We ran r2SCAN+rVV10 on CoPtGa2Te6 (space group P21/m) and found that its mean atomic volume is 27.6 Å3/atom.
We ran r²SCAN on Sr2Lu2O5 (space group No. 55) (nonmagnetic calculation) and found that its mean atomic volume is 14.9 Å3/atom.
When BaIrO4 (space group No. 1) is calculated with r²SCAN, the mean atomic volume is 14.5 Å3/atom.
When BaNi2Cl6 (space group No. 2) is calculated with r2SCAN+U, the mean atomic volume is 27.7 Å3/atom.
When Ti7MnAl24 (space group No. 123) is calculated with r²SCAN, the mean atomic volume is 15.5 Å3/atom.
We ran r2SCAN+rVV10 on Ca8FeBi3ON2 (space group P4/mmm) and found that its mean atomic volume is 22.1 Å3/atom.
When GeTcO4 (space group No. 31) is calculated with HSE06, the mean atomic volume is 10.1 Å3/atom.
When ZnGaPO (space group P21) is calculated with r2SCAN+rVV10, the mean atomic volume is 15.9 Å3/atom.
When CuGa3O6 (space group C2/m) is calculated with r²SCAN, the mean atomic volume is 10.5 Å3/atom.
When ThZr3Ni2 (space group No. 42) is calculated with r²SCAN, the mean atomic volume is 19.5 Å3/atom.
We ran r²SCAN on SrZnSn5 (space group C2/m) and found that its mean atomic volume is 30.8 Å3/atom.
When BaFeTe3 (space group No. 2) is calculated with r²SCAN, the mean atomic volume is 35.3 Å3/atom.
When chalcopyrite CuAlSe2 (space group I-42d) is calculated with r²SCAN, the mean atomic volume is 21.6 Å3/atom. In experiments on it, the volume is 21.54 Å³/atom (diffraction).
We ran r2SCAN+rVV10 on MoSe4 (space group No. 1) and found that its mean atomic volume is 25.6 Å3/atom.
We ran r²SCAN on CaCuSnS2 (space group No. 6) and found that its mean atomic volume is 21.8 Å3/atom.
We ran r2SCAN+U on SrMn3O4 (space group No. 152) and found that its mean atomic volume is 14.1 Å3/atom.
We ran r2SCAN+rVV10 on Co2PdBi (space group Pmc21) and found that its mean atomic volume is 16.1 Å3/atom.
When Ta4Nb2MnFe6H3 (space group No. 155) is calculated with r²SCAN, the mean atomic volume is 12.4 Å3/atom.
When MgVCrCuZnSn (space group P1) is calculated with r²SCAN, the mean atomic volume is 16.4 Å3/atom.
We ran r2SCAN+U on NiV2O5 (space group No. 2) and found that its mean atomic volume is 11.0 Å3/atom.
When CoNiSi (space group No. 62) is calculated with r²SCAN, the mean atomic volume is 10.6 Å3/atom.
We ran r2SCAN+rVV10 on FeHfZrS5 (space group P2/c) and found that its mean atomic volume is 21.7 Å3/atom.
When AsF5 (space group P63/mmc) is calculated with r2SCAN+rVV10, the mean atomic volume is 13.7 Å3/atom. Measurements on AsF5 (P63/mmc) find a volume of 15.42 Å³/atom (diffraction).
When GeSbTe (space group No. 164) is calculated with vdW-DF3-opt2, the mean atomic volume is 29.1 Å3/atom.
When CeBN (space group No. 63) (nonmagnetic calculation) is calculated with r²SCAN, the mean atomic volume is 12.7 Å3/atom.
We ran r²SCAN on Au2RuO5 (space group No. 51) and found that its mean atomic volume is 14.6 Å3/atom.
When YRhTiO5 (space group P21) is calculated with r²SCAN, the mean atomic volume is 11.6 Å3/atom.
We ran r²SCAN on Ti2Fe2Ir2GaGe (space group No. 115) and found that its mean atomic volume is 13.5 Å3/atom.
We ran r²SCAN on Ba3Sb2P4 (space group P-1) and found that its mean atomic volume is 32.5 Å3/atom.
When ScSn2Bi3 (space group R-3m) is calculated with r2SCAN+rVV10, the mean atomic volume is 30.2 Å3/atom.
We ran r2SCAN+rVV10 on IrTa2O7 (space group Pnna) and found that its mean atomic volume is 11.5 Å3/atom.
We ran r2SCAN+rVV10 on Ti(CO3)2 (space group No. 14) and found that its mean atomic volume is 10.6 Å3/atom.